Calculated properties

| Compound | Symmetry | Case | Theory | Remark | Result | experimental value |
|---|---|---|---|---|---|---|
| orthorhombic AgTaS3 | Cmcm | Nb on the Ta site (Nb_Ta), substituted fraction x = 1/6 | MACE-MPA-0 (machine-learned potential) | - | substitutional energy 0.1 eV | - |
| orthorhombic Na4Ag3AuTe2Se2 | Fmm2 | - | PET-MAD-S 1.6 (machine-learned potential) | - | largest normal-mode wavenumber at the simulation cell's Brillouin-zone center 166.4 cm⁻¹ | - |
| CuGaS2 | P3m1 | under -4.5% of biaxial strain in the (0001) plane | WC | doubtful: the average over energy may be far from the value at the Fermi level itself, and can even change the other way | DOS within ~0.4 eV of E_F 0.123 states/eV per atom | - |
| trigonal Ti4Al2CN | P-3m1 | neutral Ti monovacancy (V_Ti) (next to 3 N), 32-atom simulation cell | PBE | - | DOS within ~0.4 eV of E_F 0.436 states/eV per atom | - |
| monoclinic TiV3O8 | P2/m | Sc on the vanadium site (Sc_V) (site 2 of 2), x_Sc = 8.33% | HSE06 | - | total spin moment per cell 10 Bohr magnetons; max. atomic spin moment m_s 0.833 Bohr magnetons | - |
| MoNi4 | I4/m | (110) surface, 8.1 Å film | PBE | - | mean nearest-neighbour distance 2.472 Å; z_max − z_min of the slab's atomic positions 7.046 Å; shortest nearest-neighbor distance 2.456 Å | - |
| hexagonal ordered Ta0.75Nb0.25C | P-6m2 | - | PBEsol | doubtful | DOS within ~0.4 eV of E_F 0.394 states/eV per atom | - |
| Zr2Ti2CrN5 | Immm | (010) surface, 8.7 Å film | PBEsol | - | E_surf 1.4 J/m2 | - |
| HfSeTe | - | sheet | PW91 | - | WF 4.8 eV | - |
| monoclinic HfS3 | P21/m | isolated sheet, N = 2 layers | GLLB-SC | - | calculated bandgap 2.0 eV | bulk HfS3 (ZrSe3 type, P21/m): optical gap = 2.8 eV (optical absorption) |
| orthorhombic ordered Hf0.5Ti0.5GeO4 | C222 | - | MACE-MPA-0 (machine-learned potential) | - | formation energy per atom -2.6 eV per atom | - |
| (101) tetragonal Na2Au surface | I4/mcm | t_film = 6.5 Å | vdW-DF-cx | doubtful: it includes the strain energy of another functional's geometry | E_surf 0.5 J/m2 | - |
| monoclinic ordered Ta0.75Nb0.25AsP | Cm | - | PET-MAD-S 1.6 (machine-learned potential) | - | bulk modulus 132 GPa | - |
| monoclinic RuCoSi2 | P21 | neutral Co monovacancy (V_Co), 32-site supercell, all Δμ = 0 relative to the elemental phases | SevenNet-l3i5 (machine-learned potential) | - | E_f 1.0 eV | - |
| PbSnTe2 | - | (110)-oriented film, ~10 Å thick ({100} of the parent cubic lattice) | r2SCAN | - | E_vac − E_CBM 3.7 eV | - |
| rhombohedral GaGeTe | R-3m | isolated sheet, 1 layer thick | SevenNet-0+D3(BJ) (machine-learned potential) | - | cleavage energy 0.3 J/m2 | - |
| (110) orthorhombic ordered W0.5Mo0.5Si2 surface | Cmme | t_film = 7.8 Å | PBEsol | - | DOS within ~0.2 eV of E_F 0.418 states/eV per atom | - |
| monoclinic Al2Cu | C2/m | - | PBE | - | atomic volume 15 Å³ per atom | Al2Cu (I4/mcm): volume = 14.96 Å³/atom (diffraction) |
| hexagonal Zr2N2S | P63/mmc | neutral S monovacancy (V_S), 40-site supercell, all Δμ = 0 relative to the elemental phases | SevenNet-l3i5 (machine-learned potential) | - | E_f 3.3 eV | - |
| ScAlO3 | Cm | - | PBE | - | a-axis lattice constant 12.65 Å; unit-cell parameter b 3.140 Å; c 5.963 Å; β (conventional cell) 104.5 deg | - |
| L10 PdPt | P4/mmm | (101) surface, 9.0 Å film | PBEsol | - | calculated bandgap 0.0 eV | - |
| C | Fd-3m | (111) surface, 10.3 Å film, hydrogen-capped | LDA | - | E_vac − E_CBM 1.0 eV | - |
| monoclinic BiSbTe3 | P2/m | isolated sheet, N = 2 layers | PBE0@PBE | - | calculated E_g (direct) 1.210 eV | - |
| (100) orthorhombic ordered Ge0.5SiSn0.5C surface | Imm2 | t_film = 9.3 Å | rev-vdW-DF2 | doubtful: it includes the strain energy of another functional's geometry | E_surf 1.7 J/m2 | - |
| (010) orthorhombic RhCo4 surface | Immm | t_film = 7.0 Å | PBEsol | - | WF 4.8 eV | - |
| rhombohedral YTi3O6 | R3 | - | PBE | - | crystal density 4.722 g cm⁻³; mean nearest-neighbour distance 2.034 Å; a-axis lattice constant 5.299 Å; c 14.25 Å; average bond length from Y to its 6 closest atoms 2.283 Å; average bond length from Ti to its 6 closest atoms 2.074 Å | - |
| orthorhombic GeS | - | isolated sheet, N = 2 layers | PBE0@PBE | - | E_vac − E_CBM 2.9 eV | GeS (Pnma): electron affinity = 4.11 eV (photoemission ionisation energy minus band gap) |
| monoclinic ordered Zr0.25Ti0.75Si0.75Ge0.25 | Pm | neutral Si monovacancy (V_Si) (site 2 of 3), 32-site supercell, all Δμ = 0 relative to the elemental phases | PET-MAD-S 1.6 (machine-learned potential) | - | E_f 2.3 eV | - |
| rhombohedral ordered Cd0.2Zn0.8Se | R3m | Sb on the Se site (Sb_Se) (site 3 of 5), x_Sb = 20% | RPBE | doubtful | total spin moment per cell 0.184 Bohr magnetons; max. atomic spin moment m_s 0.135 Bohr magnetons | - |
| (110) CsCl-type HfCo surface | - | t_film = 8.8 Å | PBEsol | - | mean nearest-neighbour distance 2.562 Å; z_max − z_min of the slab's atomic positions 6.613 Å; shortest nearest-neighbor distance 2.488 Å | - |
| monoclinic PtPdCu2 | C2/m | - | PBE | - | calculated bandgap 0.0 eV | - |
| BAs | P63/mmc | sheet, 1 layer | LDA | - | cleavage energy 0.2 J/m2 | - |